CdHgSTe [P3m1, No. 156], +0.5% (11-20) biaxial strain
functional: r²SCAN
remark: without LO-TO splitting
top zone-centre optical mode: 233 cm-1

Pb2FeSbO6 [Fm-3m, No. 225]
functional: HSE06
remark: not the ground state
max. atomic spin moment ms: 4.233 μ_B

rhombohedral Sb2Te3 [R-3m]
functional: SCAN+rVV10
average volume per atom: 32 Å³/atom
expt.: volume 31.24 Å³/atom (diffraction)

AuAlSiO4 [I-4, No. 82]
functional: HSEsol
average volume per atom: 13 Å³/atom

Cu5Al3 [P3m1]
functional: LDA
remark: doubtful
density of states within about 0.2 eV of the Fermi energy: 0.330 states/eV per atom

scheelite-type YVO4 [I4_1/a, No. 88]
functional: TASK
calculated Eg^dir: 3.620 eV
expt.: YVO4 (I41/amd): band gap 3.7 eV (host lattice of activated phosphor)

TlSe-type In0.5Ga0.5Se [I4/mcm, No. 140], 2 GPa
functional: r²SCAN
volume change: -5.746 %

SrAg3 [R-3m, No. 166]
functional: HSE06
calculated band gap: 0.0 eV